Calculations on IrPt4Ni3 (I4/mmm) with GGA-PBEsol yield a volume per atom of 13.3 Å^3/atom.
Calculations on Cu (Fm-3m) with r²SCAN yield a volume per atom of 11.5 Å^3/atom. Experimentally, Cu (Fm-3m) has a volume of 11.81 Å³/atom (diffraction).
Calculations on Hf3In2 (R-3m) (under an applied pressure of 2 GPa) with r²SCAN yield a volume per atom of 21.2 Å^3/atom.
Calculations on CsNa2AsSe4 (I-42m) with LDA yield a volume per atom of 29.6 Å^3/atom.